First-principles data

Q: What does HSE06@PBE give for the Zn₂SSe (11-20) surface [R3m] (5.8 Å thick film)?
A: The calculated lowest direct bandgap is 3.254 eV.

Task: estimate the MACE-MPA-0 (machine-learned potential) result for V_O× (next to 2 Si) in HfSiO₄ [Cmmm] (pure-element reservoirs, 24-atom supercell).
Answer: E_form 5.68 eV

Q: What does DFT-PBE give for the alpha-AlLiO₂ (11-20) surface (4.2 Å thick film)?
A: The VBM depth below vacuum is 5.25 eV.

Q: What does r2SCAN+D4 give for Bi_Te in Ga₄TeSeS₂ [P3m1] (on 1 of 4 sublattice sites) (remark: doubtful: the moment doesn't fit the electron count, so bands are partly filled on this k-mesh)?
A: The net spin magnetic moment per cell is 0.556 μB and the maximum spin magnetic moment on a single atom is 0.157 μB.

Q: What does DFT-PBEsol give for Pt4GeSi [C2/m]?
A: The average DOS within approximately ±0.4 eV of the Fermi level is 0.262 states/eV per atom.

Task: estimate the PBE+D3(BJ) result for GaTlSeTe [P-6m2].
Answer: lattice parameter a 4.136 Å and c-axis lattice parameter 16.30 Å

Q: What does HSE06@PBE give for a 2D sheet of CdGeSe₂ [R3m] (1L) (remark: doubtful)?
A: The CBM depth below vacuum is 5.52 eV.

Task: estimate the DFT-r2SCAN result for a neutral Ti vacancy (site 1 of 4) in Ti2NbCN2 [Amm2] (24-atom cell, from the pure elements).
Answer: E_form 4.15 eV

Task: estimate the r2SCAN+D3(BJ) result for the MgGeN₂ (11-20) surface [P3m1] (8.1 Å thick film).
Answer: calculated lowest direct bandgap 1.185 eV
In the lab, MgGeN2 (Pna21) shows a band gap of 4.28 eV (film, optical transmittance).

Task: estimate the PBE+D3(BJ) result for a sheet of AlIn3Sb2Bi2 [Fmm2] (2 layers).
Answer: cleavage energy Ecl 0.75 J m-2

Task: estimate the DFT-r2SCAN result for the AgW₂ (001) surface [Fmmm] (6.9 Å thick film).
Answer: specific surface energy 4.03 J m-2

Task: estimate the HSE06+D3(BJ)-ATM result for the baddeleyite-type TiO₂ (001) surface (5.0 Å thick film).
Answer: VBM depth below vacuum 8.50 eV
Measurements on TiO2 (P42/mnm) find an ionisation energy of 7.36 eV (single crystal, (001) face, photoelectron spectroscopy).

Task: estimate the r2SCAN+rVV10 result for Mn_Ag in AgAuTe₄ [P2/c] (on 1 of 4 sublattice sites) (remark: doubtful: this method may have relaxed the cell to another structure than the given one).
Answer: energy of substitution -0.16 eV

Q: What does WC give for the (110) surface of rock-salt ZrN [Fm-3m] (11.2 Å film) (remark: doubtful: it includes the strain energy of another functional's geometry)?
A: The specific surface energy is 2.88 J m-2.

Q: What does PBE+SOC give for a (101) film of RuNi (about 8 Å thick ({111} on the underlying cubic axes), with Cu for the outermost Ni)?
A: The average DOS within approximately ±0.2 eV of the Fermi level is 1.317 states/eV per atom.

Task: estimate the PBE+D3(BJ) result for As_Te in InTe [P6₃/mmc] (As doping level: 25%).
Answer: calculated HOMO-LUMO gap 0.000 eV

Task: estimate the DFT-PBEsol result for a neutral Si vacancy in YRu2Si2 [I4/mmm] (25-atom cell).
Answer: average DOS within approximately ±0.4 eV of the Fermi level 0.678 states/eV per atom

Task: estimate the r2SCAN+D3(BJ) result for a 2D sheet of ZrHfS₄ [C2/m] (1L).
Answer: CBM depth below vacuum 5.19 eV

Task: estimate the DFT-PBEsol result for Rh4SbAs [R-3m].
Answer: lattice parameter a 4.117 Å and c-axis lattice parameter 20.20 Å

Q: What does DFT-PBE give for AlCo [R-3m]?
A: The average DOS within approximately ±0.2 eV of the Fermi level is 0.871 states/eV per atom, the average electron speed at the Fermi level is 3.332 10⁵ m/s, the spin polarisation of the electronic states near the Fermi level is -48.52 % and the maximum spin magnetic moment on a single atom is 0.840 μB.

Task: estimate the rev-vdW-DF2 result for a sheet of orthorhombic Sb2Se3 [Pnma] (2 layers).
Answer: VBM depth below vacuum 5.21 eV
In experiments on Sb2Se3 (orthorhombic, Pbnm setting, Pnma), the ionisation energy is 5.13 eV ((100) face, XPS valence band edge and secondary electron cut-off).

Q: What does DFT-PBEsol give for Kᵢ× in Ag₂K₂SeTe [P4mm] (pure-element reservoirs, 24-atom supercell)?
A: The E_form is 1.62 eV.

Q: What does DFT (LDA) give for a (110) film of ZnO (about 9 Å thick, with Fe for the outermost Zn)?
A: The WF is 4.03 eV.

Q: What does SevenNet-0 (machine-learned potential) give for the (001) surface of CoIr2 [C2/c] (10.8 Å film)?
A: The specific surface energy is 2.17 J m-2.